Simulation summary

* Ta2As3P (No. 8), +2% axial strain along [001] at fixed cross-section: PET-OMat-S (machine-learned potential) lowest zone-center optical phonon frequency (negative if imaginary) 116.9 cm^-1
* SnGeSi6 (No. 38), uniaxial strain ∥ [010]: -1.6%: r2SCAN longest center-to-vertex distance in the Sn coordination polyhedron 2.524 Å, average strain perpendicular to the loading direction 0.327 %
* Ge2SbAuTe5 (No. 156), -1% equibiaxial strain in (0001): rev-vdW-DF2 out-of-plane strain ε_⊥ for the (0001) orientation 1.419 %
* Sb2SSeI2 (No. 31), uniaxial strain ∥ [010]: +1.2%: PBE+D3(BJ) longest center-to-vertex distance in the S coordination polyhedron 2.699 Å, average strain perpendicular to the loading direction -0.227 %
* Ga2PAs (P3m1): revTPSS mean atomic volume 21.5 Å³ per atom
* Ta5W3 (No. 10), +4.5% [001]/[010] shear strain: EAM (force field) strain energy 9.437 meV/atom, shearing stress (τ) 3.905 GPa
* zinc-blende aluminum phosphide (No. 216), uniaxial strain ∥ [110]: -0.8%: B3LYP calculated VBM–CBM gap 2.90 eV [experiment: unstrained AlP (F-43m): band gap = 2.45 eV (300 K, indirect absorption edge)]
* CuPt-ordered GaInP2, -1.5% equibiaxial strain in (0001): GFN1-xTB (tight binding) (remark: without LO-TO splitting) highest Γ-point phonon frequency 351 cm^-1 [experiment: unstrained GaInP2 (alloy, F-43m): highest zone-centre phonon = 372 cm⁻¹ (infrared transmission)]
* PbSn4Se5 (I4/mmm), +1.2% biaxial strain in the (001) plane: PBEsol mean atomic volume 27.3 Å³ per atom
* Ti4SSe7, two-dimensional structure, using the Sn4SSe7 cell parameters: r2SCAN ionization potential (IP) 6.11 eV
* Pt2Ir (No. 71), under biaxial strain of +3% in the (001) plane, other dimensions fixed: revTPSS Fermi velocity averaged over the Fermi surface 3.284 10⁵ m/s
* Co5Ru2Ge2Si2 (No. 156): PBEsol net spin moment 0.19 μB/atom